| Compound | Space group | Method | Volume per atom [A^3/atom] | experiment |
|---|---|---|---|---|
| hexagonal Hf2BBi | No. 194 | DFT (PBEsol) | 18.8 | - |
| Nb2CAs MAX phase | - | r²SCAN+rVV10 | 14.3 | - |
| trigonal ordered Mg0.125Cd0.875O | No. 156 | r2SCAN meta-GGA | 15.6 | - |
| HgBeTe2 | I-42d | HSEsol | 27.1 | - |
| hexagonal LiHg3 | No. 194 | DFT (PBEsol) | 20.2 | - |
| tetragonal PdSe | No. 84 | r2SCAN meta-GGA | 20.1 | PdSe (P42/mbc): volume = 19.50 Å³/atom (153 K, diffraction) |
| Mg4Te3Se | P-43m | r²SCAN+rVV10 | 31.4 | - |
| hexagonal SrTl2 | No. 194 | r2SCAN meta-GGA | 31.5 | volume = 30.53 Å³/atom (diffraction) |
| orthorhombic ordered Cs1.5K3.5Au | No. 65 | r2SCAN meta-GGA | 69.3 | - |
| tetragonal CrCd8Ge7P16 | No. 82 | r²SCANh | 22.3 | - |
| cubic CaPd3O4 | No. 223 | r2SCAN meta-GGA | 12.0 | volume = 11.86 Å³/atom (diffraction) |
| monoclinic Sr3P3N7 | No. 13 | r2SCAN meta-GGA | 13.5 | - |
| monoclinic SrSn3S4 | No. 6 | r²SCAN+rVV10 | 24.9 | - |
| monoclinic Fe3Ni3P2 | No. 5 | r2SCAN meta-GGA | 11.1 | - |
| monoclinic Li5GaGe2O8 | No. 7 | r2SCAN meta-GGA | 10.5 | - |
| Y3FeAl3Si2 | P-62m | r2SCAN meta-GGA | 19.1 | - |
| orthorhombic K3AuGe4 | No. 59 | r²SCAN+rVV10 | 29.6 | volume = 30.13 Å³/atom (diffraction) |
| orthorhombic Rb2LiAsO4 | No. 36 | r2SCAN meta-GGA | 16.7 | volume = 16.88 Å³/atom (diffraction) |
| spinel CdAl2S4 | - | r²SCAN+rVV10 | 19.3 | CdAl2S4 (I-4): volume = 22.82 Å³/atom (diffraction) |
| monoclinic SrPbO2 | No. 11 | r²SCAN+rVV10 | 19.2 | - |
| orthorhombic SrSc2S4 | No. 62 | r2SCAN meta-GGA | 21.7 | volume = 21.44 Å³/atom (diffraction) |
| monoclinic CaBiMgTaO6 | No. 7 | HSE06 hybrid DFT | 12.2 | - |
| tetragonal BaPr2ZnS5 | No. 140 | r2SCAN meta-GGA | 23.9 | volume = 23.47 Å³/atom (diffraction) |
| ScPt2Si | Cmcm | r²SCAN+rVV10 | 15.7 | - |